First-principles data

Formula, Space group, System, Method, Volume [Å³ per atom], experimental value
trigonal Ca3Cd2Hg, P-3m1, -, DFT-LDA, 25, -
osarsite (OsAsS), P21/c, -, DFT-LDA, 16, -
zinc-blende ZnS, F-43m, -, GGA-PBE, 20, volume 19.78 Å³/atom (diffraction)
cubic ordered In0.75Ga0.25P, P-43m, -, LAK, 25, -
tetragonal BLiO4Si, I-4, -, PET-OMat-S (machine-learned potential), 10, volume 9.29 Å³/atom (diffraction)
rock-salt BaS, Fm-3m, (111) plane strained biaxially by +0.75%, GGA-PBE, 33, unstrained BaS (Fm-3m): volume 32.58 Å³/atom (diffraction)
face-centered cubic La, -, -, r2SCAN meta-GGA, 37, volume 37.30 Å³/atom (diffraction)
rhombohedral Al3Ba2Ge3H3Sr, R3, -, GGA-PBE, 21, -
hcp Mg, P63/mmc, -, r2SCAN meta-GGA, 23, volume 23.24 Å³/atom (diffraction)
rhombohedral NaO2Tl, R-3m, at 4.5 GPa, PET-OMAD-S (machine-learned potential), 13, -
hexagonal GeInLa, P63/mmc, -, GGA-PBE, 27, -
rhombohedral CdF6Pd, R-3, -, PET-OMAD-S (machine-learned potential), 14, volume 13.40 Å³/atom (diffraction)
rhombohedral C, R-3m, -, optB88-vdW, 9, "C (Fd-3m): volume 5.67 Å³/atom (323 K, diffraction)"
rhombohedral ordered Sc0.5Ga0.5N, R-3m, -, DFT-LDA, 10, -
zinc-blende BeSe, -, at 8 GPa, DFT-LDA, 15, -
trigonal C2Hf2NNb, P3m1, -, PET-OMAD-S (machine-learned potential), 12, -
rock-salt LaSe, -, (001) plane strained biaxially by +1%, PET-OMat-S (machine-learned potential), 29, unstrained LaSe (Fm-3m): volume 27.65 Å³/atom (diffraction)
rock-salt IRb, -, at 4 GPa, PET-OMAD-S (machine-learned potential), 39, IRb (Fm-3m) at ambient pressure: volume 49.47 Å³/atom (diffraction)
LaS, P63/mmc, -, GGA-PBEsol, 25, LaS (Fm-3m): volume 24.24 Å³/atom (diffraction)
Mg2SiGeO6, R3, -, DFT-LDA, 9, -
gamma''-NbNi3, -, -, GGA-PBEsol, 12, volume 12.14 Å³/atom (diffraction)
cubic V, Im-3m, -, BLYP, 14, volume 13.82 Å³/atom (diffraction)
hcp Ag, -, (0001) plane strained biaxially by +0.5%, r2SCAN meta-GGA, 17, unstrained Ag (P63/mmc): volume 17.81 Å³/atom (diffraction)
zinc-blende AlP, F-43m, -, SCAN, 20, -